First-principles data

| Formula | Symmetry | System | Theory | Remark | Result | experimental value |
|---|---|---|---|---|---|---|
| cubic perovskite potassium nickel trifluoride | Pm3̄m, cubic | +1.5% biaxial strain in the (001) plane, other dimensions held | PBEsol+U | not the ground state | magnetic moment per atom 0.4 μ_B/atom | - |
| corundum-type gallium oxide | - | - | SevenNet-l3i5 (machine-learned potential) | - | volume per atom 10 A^3/atom | Ga2O3 (C2/m): volume = 10.44 Å³/atom (273 K, diffraction) |
| monoclinic Ag₁₀Cu₂SbSn₃ | Pm, monoclinic | +0.8% uniaxial strain along [010] | r2SCAN | - | density of states within about 0.4 eV of the Fermi energy 0.248 states/eV per atom; energy relative to the unstrained structure 0.276 meV/atom; uniaxial stress (tension positive) 0.548 GPa | - |
| CsLaTiNbO6 | F-43m | - | PBEsol | - | formation enthalpy -2.8 eV atom⁻¹ | - |